Relaxed structures from a DFT study of Er on Zr's site in HfZrO4 (Cmmm)

They can include metastable forms and reference structures, such as a clean host or a free molecule. Learned potentials proposed many of the starting structures, and made any amorphous part.

A periodic cell (ErHf12O48Zr11, charge +1), relaxed in r2SCAN with forces of up to 0.27 eV/Å left:
72
Lattice="6.855 -6.8707 0 -6.855 -6.8707 0 0 0 -9.7154" pbc="T T T"
Hf 3.408 -10.183 -9.692
O 1.299 -3.544 -9.679
Hf 3.373 -3.486 -9.611
O 0.123 -12.448 -8.187
O -3.477 -4.679 -8.162
Zr -0.018 -10.309 -8.109
O -3.421 -9.036 -8.06
O 3.428 -8.946 -8.052
O 0.004 -8.194 -8.107
Er -3.282 -6.863 -8.1
Zr 3.404 -6.876 -8.072
O -0.015 -5.565 -8.089
O 3.406 -4.765 -8.069
Zr -0.044 -3.462 -8.084
O 0.007 -1.337 -8.098
Hf -3.456 -10.259 -6.502
O -1.36 -10.334 -6.487
O 1.321 -10.314 -6.485
Hf -6.796 -6.861 -6.497
Hf 0.03 -6.872 -6.466
O 2.124 -6.869 -6.457
O 4.813 -6.836 -6.515
Hf -3.459 -3.507 -6.494
O -1.377 -3.465 -6.461
O 1.323 -3.434 -6.473
O -4.765 -6.873 -6.436
O -2.01 -6.88 -6.368
O 0.012 -12.412 -4.86
Zr -0.019 -10.305 -4.866
O 3.435 -8.989 -4.884
O 0.066 -8.209 -4.862
Zr -3.444 -6.883 -4.893
Zr 3.53 -6.941 -4.885
O 0.053 -5.542 -4.851
O 3.429 -4.807 -4.909
Zr -0.031 -3.434 -4.855
O -0.006 -1.314 -4.863
O -3.438 -9.018 -4.83
O -3.442 -4.755 -4.83
Hf 3.399 -3.61 -3.405
Hf 3.406 -10.244 -3.26
O -2.01 -6.921 -3.289
Hf 0.091 -6.885 -3.261
O 2.15 -6.827 -3.27
O -1.4 -10.264 -3.215
O 1.328 -10.306 -3.247
Hf -6.783 -6.862 -3.246
O -4.716 -6.856 -3.218
O 4.815 -6.794 -3.233
O -1.366 -3.458 -3.23
O 1.361 -3.404 -3.237
O 3.425 -8.902 -1.652
Zr -3.223 -6.626 -1.733
O 0.035 -5.55 -1.664
O -0.049 -1.344 -1.663
O 0.073 -12.436 -1.58
Zr -0.005 -10.309 -1.619
O 0.063 -8.198 -1.636
Zr 3.442 -6.82 -1.646
O -3.484 -4.656 -1.594
O 3.421 -4.629 -1.622
Zr 0.001 -3.456 -1.614
O -3.996 -8.501 -0.962
O -4.684 -7.359 -0.248
O -1.979 -6.787 -0.137
O -1.395 -10.276 -0.027
O 1.327 -10.236 -0.005
Hf 6.763 -6.951 -0.03
Hf 0.043 -6.874 -0.016
O 4.778 -6.86 -0.005
O 2.123 -6.817 -0.017
O -1.37 -3.395 -0.014

A periodic cell (ErHf12O48Zr11, charge +1), relaxed in r2SCAN with forces of up to 0.18 eV/Å left:
72
Lattice="6.855 -6.8707 0 -6.855 -6.8707 0 0 0 -9.7154" pbc="T T T"
Hf -3.408 -10.306 -9.705
O 1.367 -10.258 -9.687
Hf 3.457 -10.265 -9.709
Hf -0.055 -6.88 -9.697
O 2.023 -6.862 -9.704
O 1.351 -3.458 -9.709
O -1.318 -3.384 -9.686
Hf 6.618 -7.085 -9.608
O -0.01 -12.486 -8.126
Zr 0.01 -10.367 -8.089
O -3.462 -9.022 -8.112
O 3.445 -8.93 -8.089
O -0.045 -8.23 -8.101
Zr 3.323 -6.843 -8.059
O -0.029 -5.598 -8.074
O 3.425 -4.761 -8.085
O -3.448 -4.665 -8.11
Zr 0.03 -3.52 -8.073
Er -3.34 -6.834 -8.021
O 0.069 -1.37 -8.031
Hf 0.01 -13.704 -6.451
Hf -3.421 -10.285 -6.475
O -1.334 -10.345 -6.473
O 1.335 -10.325 -6.454
Hf 3.432 -10.278 -6.483
Hf 0.002 -6.958 -6.453
O 4.771 -6.849 -6.502
O -1.335 -3.451 -6.481
O 1.356 -3.468 -6.455
O -2.038 -6.873 -6.392
O 2.078 -6.873 -6.419
O -4.814 -6.846 -6.4
O 3.464 -8.943 -4.854
Zr -3.458 -6.844 -4.877
O 0.013 -5.576 -4.865
O -3.416 -4.729 -4.854
Zr -0.006 -3.493 -4.859
O -0.033 -1.355 -4.863
O -0.031 -12.458 -4.795
Zr -0.014 -10.348 -4.83
O -3.382 -8.975 -4.845
O -0.016 -8.233 -4.816
Zr 3.513 -6.836 -4.846
O 3.443 -4.74 -4.832
O -4.785 -6.907 -3.279
Hf 0.03 -6.852 -3.26
O 2.082 -6.857 -3.275
O -2.066 -6.839 -3.261
Hf 0.016 -0.154 -3.28
Hf -3.421 -10.281 -3.226
O 1.36 -10.32 -3.238
Hf 3.454 -10.267 -3.247
O 4.807 -6.812 -3.164
O -1.327 -3.44 -3.238
O 1.35 -3.417 -3.237
O -1.318 -10.384 -3.15
Zr -3.354 -6.814 -1.729
Zr 0.081 -10.193 -1.595
O -3.463 -8.935 -1.585
O 3.407 -8.939 -1.63
O 0.03 -8.186 -1.626
Zr 3.33 -6.841 -1.625
O -0.004 -5.565 -1.616
O -3.346 -4.706 -1.631
O 3.386 -4.744 -1.624
Zr 0.017 -3.479 -1.613
O -0.084 -1.361 -1.603
O 0.456 -12.527 -1.425
O -5.273 -6.319 -0.665
O -2.113 -6.871 -0.108
O -1.315 -10.368 -0.034
O 4.688 -6.822 -0.006

A periodic cell (ErHf24O96Zr23, charge +1), relaxed in r2SCAN:
144
Lattice="-13.71 0 0 -6.855 -6.8707 9.7154 -6.855 6.8707 9.7154" pbc="T T T"
Er -10.207 0.033 1.719
Zr -3.532 0.009 1.653
O -15.81 0.002 3.213
Hf -6.876 -0.044 3.248
Hf -13.702 0.013 3.298
O -4.798 0.001 3.269
O -11.67 0.011 3.351
O -8.911 -0.004 3.355
O -3.415 -2.094 4.839
Zr -6.865 3.378 4.846
O -10.256 -2.123 4.883
O -6.86 -1.355 4.886
O -13.734 -1.331 4.88
Zr -17.11 0.017 4.869
Zr -10.312 0.005 4.899
O -13.747 1.321 4.888
O -6.842 1.302 4.86
O -17.142 2.129 4.872
O -10.285 2.124 4.861
Zr -13.726 3.429 4.867
O -8.159 -3.552 6.549
Hf -10.264 -3.451 6.48
Hf -17.109 -3.396 6.467
O -15.036 -3.425 6.478
O -12.346 -3.448 6.474
O -5.491 -3.447 6.476
O -15.794 0.004 6.489
Hf -13.718 -0.012 6.503
O -11.641 -0.001 6.516
O -8.926 0 6.507
Hf -6.852 0.009 6.462
O -4.775 0.007 6.472
O -12.372 3.429 6.476
Hf -10.288 3.432 6.471
O -8.204 3.416 6.469
Hf -17.152 3.471 6.482
O -15.071 3.461 6.489
O -5.527 3.458 6.476
O -13.715 -5.554 8.082
O -10.318 -4.772 8.104
O -17.062 -4.713 8.064
Zr -13.685 -3.442 8.097
Zr -6.775 -3.325 8.115
O -17.149 -2.081 8.082
O -10.253 -2.123 8.099
O -13.71 -1.332 8.105
O -6.829 -1.323 8.099
Zr -17.144 0.027 8.099
Zr -10.276 -0.002 8.104
O -13.72 1.323 8.105
O -6.858 1.305 8.107
O -17.146 2.137 8.08
O -10.272 2.117 8.104
Zr -13.714 3.435 8.099
Zr -6.87 3.395 8.097
O -17.204 4.811 8.119
O -10.293 4.766 8.095
O -6.941 5.517 8.103
O -13.72 5.551 8.08
O -6.391 -5.66 8.273
O -18.979 -6.308 9.041
O -9.022 -6.84 9.711
O -12.351 -3.45 9.723
O -8.168 -3.52 9.68
O -19.196 -3.396 9.732
Hf -17.105 -3.405 9.717
O -15.036 -3.427 9.711
Hf -10.268 -3.445 9.713
Hf -20.553 -0.011 9.74
O -18.486 0.009 9.719
O -15.792 0.011 9.712
Hf -13.715 -0.009 9.709
O -11.63 -0.003 9.714
O -8.918 -0.007 9.711
O -19.232 3.42 9.71
Hf -17.14 3.445 9.725
O -15.062 3.445 9.714
O -12.371 3.444 9.721
Hf -10.29 3.438 9.714
O -8.198 3.47 9.743
O -11.689 6.865 9.718
Hf -7.083 6.676 9.824
O -20.567 -5.618 11.317
O -13.766 -5.573 11.341
O -10.297 -4.763 11.337
O -17.166 -4.676 11.32
Zr -20.554 -3.492 11.337
Zr -13.705 -3.449 11.334
O -17.117 -2.08 11.339
O -10.259 -2.12 11.326
O -20.564 -1.358 11.329
O -13.712 -1.331 11.333
Zr -17.136 0.012 11.332
Zr -10.27 -0.003 11.304
O -20.548 1.29 11.344
O -13.716 1.321 11.328
O -17.134 2.11 11.338
O -10.276 2.116 11.329
Zr -13.716 3.43 11.336
O -17.198 4.722 11.322
O -10.3 4.772 11.331
O -13.764 5.544 11.329
Zr -20.544 3.358 11.353
O -20.491 5.503 11.383
O -21.908 -3.467 12.943
Hf -17.142 -3.418 12.947
O -22.633 -0.003 12.922
O -15.776 0.008 12.949
Hf -13.709 0.008 12.917
O -11.631 0.001 12.918
O -21.904 3.43 12.946
Hf -10.278 3.443 12.948
Hf -17.138 3.451 12.95
O -12.364 -3.452 12.953
O -19.229 -3.449 12.964
O -15.056 -3.447 12.953
Hf -10.28 -3.434 12.955
Hf -20.547 -0.046 12.966
O -18.468 -0.006 12.973
O -19.214 3.41 12.971
O -15.052 3.425 12.963
O -12.37 3.424 12.961
O -13.72 -1.356 14.545
Zr -10.291 0.015 14.5
O -17.117 -2.095 14.589
O -10.273 -2.101 14.555
O -20.573 -1.337 14.578
Zr -17.088 0.012 14.566
O -20.568 1.309 14.56
O -13.706 1.278 14.593
O -23.985 2.126 14.565
O -17.117 2.109 14.575
Zr -20.562 3.427 14.578
Zr -13.712 3.393 14.585
Hf -13.687 -0.145 16.12
O -22.64 0.019 16.132
O -11.628 -0.034 16.109
Hf -20.544 0.003 16.18
O -18.485 -0.001 16.158
O -15.757 0.054 16.25
Zr -23.915 0.057 17.678
Zr -17.232 0 17.798
O -22.707 0.004 19.324
Hf -20.635 -0.002 19.418

A periodic cell (ErHf12O48Zr11, charge +1), relaxed in HSE06 with forces of up to 0.15 eV/Å left:
72
Lattice="6.855 -6.8707 0 -6.855 -6.8707 0 0 0 -9.7154" pbc="T T T"
Hf -3.412 -10.313 -9.709
Hf 3.455 -10.258 -9.712
O 1.355 -10.243 -9.687
Hf -0.05 -6.876 -9.699
O 2.036 -6.863 -9.705
O 1.336 -3.465 -9.707
O -1.307 -3.389 -9.686
Hf 6.617 -7.077 -9.606
O -0.007 -12.476 -8.115
Zr 0.009 -10.363 -8.089
O -3.464 -9.029 -8.113
O 3.448 -8.919 -8.091
O -0.055 -8.233 -8.101
Zr 3.322 -6.844 -8.055
O -0.038 -5.59 -8.077
O 3.423 -4.773 -8.086
O -3.454 -4.66 -8.11
Zr 0.029 -3.517 -8.071
Er -3.356 -6.835 -8.039
O 0.078 -1.375 -8.039
Hf -3.42 -10.293 -6.473
O -1.321 -10.346 -6.472
O 1.322 -10.321 -6.457
Hf 3.431 -10.27 -6.48
Hf -0.003 -6.956 -6.452
O 4.757 -6.852 -6.496
O 1.343 -3.475 -6.456
O -1.324 -3.447 -6.479
Hf 0.005 -13.705 -6.444
O -4.813 -6.85 -6.385
O -2.052 -6.873 -6.389
O 2.086 -6.872 -6.424
O -3.389 -8.971 -4.851
Zr -3.457 -6.847 -4.883
O 0.015 -5.567 -4.863
O -3.419 -4.735 -4.86
Zr -0.004 -3.492 -4.859
O -0.034 -1.361 -4.853
O -0.032 -12.451 -4.793
Zr -0.012 -10.348 -4.829
O 3.462 -8.934 -4.849
O -0.007 -8.24 -4.818
Zr 3.508 -6.837 -4.846
O 3.444 -4.75 -4.829
O -4.769 -6.909 -3.284
Hf 0.034 -6.851 -3.264
O 2.096 -6.859 -3.27
O -2.074 -6.845 -3.26
Hf 0.02 -0.154 -3.272
O -1.306 -10.373 -3.153
Hf -3.422 -10.274 -3.225
O 1.347 -10.326 -3.231
Hf 3.454 -10.274 -3.249
O 4.797 -6.812 -3.165
O -1.315 -3.446 -3.239
O 1.337 -3.416 -3.236
Zr -3.347 -6.813 -1.744
Zr 0.079 -10.185 -1.593
O -3.469 -8.928 -1.582
O 3.408 -8.931 -1.634
O 0.03 -8.195 -1.628
Zr 3.333 -6.842 -1.628
O 0.003 -5.56 -1.619
O 3.386 -4.754 -1.629
O -3.343 -4.714 -1.632
Zr 0.016 -3.479 -1.613
O -0.081 -1.37 -1.598
O 0.493 -12.539 -1.409
O -5.273 -6.303 -0.658
O -2.121 -6.871 -0.124
O -1.303 -10.377 -0.033
O 4.678 -6.822 -0.004

A periodic cell (ErHf12O48Zr11, charge +1), relaxed in DD-RSH-CAM with forces of up to 0.21 eV/Å left:
72
Lattice="6.855 -6.8707 0 -6.855 -6.8707 0 0 0 -9.7154" pbc="T T T"
Hf -3.414 -10.316 -9.71
Hf 3.454 -10.259 -9.711
O 1.349 -10.245 -9.689
Hf -0.043 -6.868 -9.7
O 2.043 -6.862 -9.705
O 1.33 -3.464 -9.705
O -1.305 -3.397 -9.687
Hf 6.615 -7.069 -9.609
O -0.01 -12.475 -8.111
Zr 0.006 -10.358 -8.09
O -3.454 -9.04 -8.111
O 3.443 -8.923 -8.09
O -0.056 -8.224 -8.1
Zr 3.327 -6.848 -8.056
O -0.042 -5.588 -8.076
O 3.423 -4.776 -8.088
O -3.449 -4.656 -8.109
Zr 0.025 -3.512 -8.069
Er -3.332 -6.839 -8.031
O 0.068 -1.371 -8.044
Hf -3.419 -10.301 -6.471
O -1.316 -10.343 -6.47
O 1.316 -10.319 -6.46
Hf 3.429 -10.272 -6.479
O 4.753 -6.855 -6.49
O 1.339 -3.474 -6.459
O -1.321 -3.447 -6.475
Hf 0.007 -13.706 -6.444
Hf 0.003 -6.951 -6.449
O -4.808 -6.854 -6.385
O -2.046 -6.874 -6.371
O 2.094 -6.871 -6.429
O -3.395 -8.978 -4.853
Zr -3.461 -6.851 -4.88
O 0.022 -5.566 -4.86
O -3.425 -4.735 -4.86
Zr -0.001 -3.49 -4.86
O -0.029 -1.359 -4.852
O -0.03 -12.453 -4.795
Zr -0.009 -10.347 -4.828
O 3.458 -8.939 -4.849
O 0.002 -8.234 -4.818
Zr 3.504 -6.841 -4.846
O 3.446 -4.752 -4.826
O -4.765 -6.913 -3.284
O 2.1 -6.858 -3.265
O -2.081 -6.844 -3.256
Hf 0.034 -6.848 -3.265
Hf 0.019 -0.154 -3.272
O -1.3 -10.359 -3.157
Hf -3.423 -10.274 -3.225
O 1.342 -10.321 -3.227
Hf 3.454 -10.277 -3.249
O 4.79 -6.823 -3.17
O -1.311 -3.448 -3.242
O 1.333 -3.416 -3.235
Zr -3.347 -6.812 -1.745
Zr 0.078 -10.17 -1.593
O -3.468 -8.932 -1.582
O 3.406 -8.936 -1.633
O 0.033 -8.187 -1.626
Zr 3.335 -6.846 -1.629
O 0.007 -5.558 -1.621
O 3.394 -4.755 -1.63
O -3.35 -4.714 -1.632
Zr 0.014 -3.476 -1.614
O -0.086 -1.369 -1.598
O 0.483 -12.548 -1.418
O -5.288 -6.307 -0.677
O -2.12 -6.867 -0.133
O -1.3 -10.369 -0.033
O 4.673 -6.831 -0.006
